At the PBEsol level, Bi substituting for Te (site 1 of 4) in Pd3SeSTe4 [Cm] (1 in 12) shows a density of states within about 0.4 eV of the Fermi energy of 0.457 states/eV per atom. At the HSE06 level, the Pb(S) defect (site 1 of 3) in C3Cu2S3 [P-1, #2] (substituted fraction x = 1/12) shows a density of states within about 0.4 eV of the Fermi energy of 0.118 states/eV per atom. According to r2SCAN+rVV10, Mn4ScTi [F-43m, #216] (remark: doubtful) has a density of states within about 0.4 eV of the Fermi energy of 0.799 states/eV per atom, an electron spin polarization in an energy window around E_F of 29.34 % and a highest spin moment of any atom of 1.419 Bohr magnetons. At the SG4 level, PtRh2CoAl4 [C2/m] (remark: doubtful: the cells may differ in a second way, such as a distortion that only some of them made, so their differences needn't come from the stated change) shows a density of states within about 0.4 eV of the Fermi energy of 0.347 states/eV per atom. According to LDA, Nb-site vanadium in a sheet of NbS2 (substituted fraction x = 1/12) has a density of states within about 0.4 eV of the Fermi energy of 0.514 states/eV per atom, a total magnetization of the cell of 0.002 Bohr magnetons and a highest spin moment of any atom of 0.001 Bohr magnetons. At the optPBE-vdW level, Pd8CdGa3 [P1] shows a density of states within about 0.4 eV of the Fermi energy of 0.316 states/eV per atom. At the AM05 level, C substituting for N (next to 6 Ta) in Ta3MoN2 [P3m1] (1 in 8) shows a density of states within about 0.4 eV of the Fermi energy of 0.495 states/eV per atom. According to HSE06, the neutral Vac(Se) defect (site 2 of 4) in PtSeTe [P3m1, #156] (36 atoms/cell) has a density of states within about 0.4 eV of the Fermi energy of 0.305 states/eV per atom. At the r2SCAN+D3(BJ)-ATM level, the neutral Nb(Pt) defect (next to 12 Pt) in NbPt7 [C2/m, #12] (32 atoms/cell) shows a density of states within about 0.4 eV of the Fermi energy of 0.659 states/eV per atom. At the PBEsol level, the neutral Vac(Sn) defect in RuSn4Zn [I4/mcm, #140] (24 atoms/cell) shows a density of states within about 0.4 eV of the Fermi energy of 0.313 states/eV per atom. At the LDA level, In substituting for Mg in MgLaSn [P63/mmc] (1 in 12) shows a density of states within about 0.4 eV of the Fermi energy of 0.511 states/eV per atom. At the SG4 level, a neutral Te vacancy (site 7 of 9) in BiIn2Sb3Te9 [P1] (30-atom cell) shows a density of states within about 0.4 eV of the Fermi energy of 0.321 states/eV per atom. At the WC level, gupeiite (Fe3Si) shows a density of states within about 0.4 eV of the Fermi energy of 0.932 states/eV per atom, an electron spin polarization in an energy window around E_F of 24.92 % and a highest spin moment of any atom of 2.373 Bohr magnetons. Experimentally, it has an ordered moment of 2.4 μB (for Fe). At the HISS level, the Ga(Zn) defect in Ir9V2Zn [P4/mmm, #123] (substituted fraction x = 1/4) shows a density of states within about 0.4 eV of the Fermi energy of 0.477 states/eV per atom. At the optB88-vdW level, the Sn(Bi) defect in BiCu2La5 [I4/mcm, #140] (substituted fraction x = 1/4) shows a density of states within about 0.4 eV of the Fermi energy of 1.209 states/eV per atom. According to HSE06, the Re(W) defect (next to 3 Mo, 2 Nb and 3 W) in ordered NbW2.5Mo2.5 [C2/m, #12] (x_Re = 6.67%) has a density of states within about 0.4 eV of the Fermi energy of 0.370 states/eV per atom.